## BaCdAsF (space group P4/nmm)
GGA-PBEsol results
density: 6.286 g cm⁻³
mean nearest-neighbour distance: 2.701 Å
cell parameter a: 4.379 Å
cell length c: 9.467 Å
mean bond length between the As site and its 4 nearest neighbours: 2.761 Å
experiment: a = 4.401 Å (powder)

## PbCaTi2O6 (space group P4/mmm)
SevenNet-l3i5 (machine-learned potential) results
volume: 12.1 A^3/atom

## tin(IV) selenide, two-dimensional structure, +1.2% in-plane biaxial strain
GGA-PBE results
conduction band minimum below the vacuum level: 5.32 eV

## CuZr (space group Pm-3m), (111) in-plane biaxial strain of +3%
GGA-PBE results
mean density of states in a window of roughly ±0.2 eV centred on E_F: 1.469 states/eV per atom
mean Fermi speed: 2.738 10⁵ m/s
E_strain: 17.07 meV atom⁻¹
mean biaxial stress (tension positive): 5.094 GPa

## potassium metaarsenate (space group Fd-3m), 4 GPa
GGA-PBE results
volume: 12.4 A^3/atom
experiment: KAsO3 (P21/c) at ambient pressure: volume = 17.39 Å³/atom (300 K, diffraction)

## CsKGe2Br6 (space group Pm), -3% uniaxial strain along [100]
r²SCAN results
first-shell Ge bond distance (max.): 2.498 Å
average strain perpendicular to the loading direction: 1.039 %

## Mg2SnS3 (space group P-3m1)
GGA-PBEsol results
lowest q = 0 optical phonon frequency ν_opt (minus sign if imaginary): 74.64 cm⁻¹

## Na2SrV4O12 (space group P4/nbm), +3% axial strain in the [110] direction
HSE results
theoretical band gap: 4.49 eV

## BaMnPd2 (space group P4/mmm)
GGA-PBEsol results
mean density of states in a window of roughly ±0.2 eV centred on E_F: 0.482 states/eV per atom
mean Fermi speed: 4.596 10⁵ m/s
spin polarization near the Fermi level: 12.28 %
maximum site-projected spin moment: 3.977 μ_B

## BaCaSn2O6 (space group Pm)
rigid-ion Morse (force field) results
remark: doubtful
lowest q = 0 optical phonon frequency ν_opt (minus sign if imaginary): 17.64 cm⁻¹

## ordered Cs0.25Rb0.75Au (space group P4/mmm), ordering with P4/mmm symmetry, 33% of pairs unlike
GGA-PBE results
remark: doubtful: it includes the strain energy of another functional's geometry
energy difference ΔE with respect to the Im-3m ordered configuration: -2.639 meV atom⁻¹

## Ti3CN2 (space group Immm), +2.4% biaxial strain in the (010) plane
GFN1-xTB (tight binding) results
volume: 9.7 A^3/atom

## PrFeNi4 (space group P-6m2)
GGA-PBEsol results
volume: 13.2 A^3/atom

## hcp Cu (space group P63/mmc)
GGA-PBE results
volume: 11.9 A^3/atom
experiment: Cu (Fm-3m): volume = 11.81 Å³/atom (diffraction)

## ordered Hf0.8Zr0.2N (space group I4/m), (001) in-plane biaxial strain of +0.8%
r²SCAN results
lattice strain perpendicular to the (001) planes: -0.319 %

## YAl2InN4 (space group Pmm2)
GGA-PBE results
remark: doubtful
m_e*: 0.16 m₀

## AgCu2Sn (space group P3m1)
PBE+D3(BJ) results
remark: doubtful: it includes the strain energy of another functional's geometry
formation energy: 0.09 eV per atom

## ordered Mo0.625W0.375 (space group Im-3m)
AM05 results
remark: doubtful: it includes the strain energy of another functional's geometry
formation energy: 0.01 eV per atom

## double perovskite Cs2AgAsBr6
PET-OMat-S (machine-learned potential) results
polycrystalline P-wave velocity: 2.784 km s⁻¹
v_t (polycrystal): 1.374 km s⁻¹
θ_D^el: 141.4 K

## CSi7 (space group R3)
GGA-PBE results
remark: doubtful
mean density of states in a window of roughly ±0.2 eV centred on E_F: 0.127 states/eV per atom

## Y2MnFeO6 (space group P4/mmm)
CHGNet 0.3.0 (machine-learned potential) results
remark: without LO-TO splitting
highest phonon wavenumber at q = 0 (without LO–TO splitting): 780 cm⁻¹

## MoSiC2 (space group P3m1), (0001) in-plane biaxial strain of +0.8%
GGA-PBE results
lattice strain perpendicular to the (0001) planes: -0.433 %

## CsNaPb2Cl6 (space group P4/mmm)
HSE06@PBE results
theoretical band gap: 2.54 eV

## ordered Zr0.5Ti0.5O2 (space group P-4m2), 4 GPa
GGA-PBE results
remark: doubtful
hole effective mass (harmonic mean over directions): 1.208 m₀